Simulation summary

monoclinic Cu2HgGeSe3Te (Cm), +3.6% uniaxial strain along [010]
functional: PBEsol
atomic volume: 24.3 Å³ per atom

bismuthinite (bismuth trisulfide)
functional: rev-vdW-DF2
atomic volume: 25.0 Å³ per atom
expt.: volume 24.91 Å³/atom (diffraction)

cubic intermetallic Pd3Ga (Pm-3m)
functional: PBEsol
atomic volume: 14.4 Å³ per atom

orthorhombic intermetallic RhIrAl (Fmmm)
functional: SevenNet-0 (machine-learned potential)
atomic volume: 15.2 Å³ per atom

cubic AsTe (Fm-3m), +0.5% uniaxial strain along [001]
functional: OFR2
atomic volume: 25.2 Å³ per atom

monoclinic Sn2GeZnSe4 (Pm)
functional: r2SCAN+rVV10
atomic volume: 26.3 Å³ per atom

dreyerite (bismuth orthovanadate), +1.6% biaxial strain in the (100) plane
functional: PBEsol
atomic volume: 14.6 Å³ per atom
expt.: unstrained BiVO4 (I41/amd): volume 14.63 Å³/atom (diffraction)

orthorhombic ordered W0.75Mo0.25S2 (Imm2), -3% biaxial strain in the (010) plane
functional: rev-vdW-DF2
atomic volume: 17.1 Å³ per atom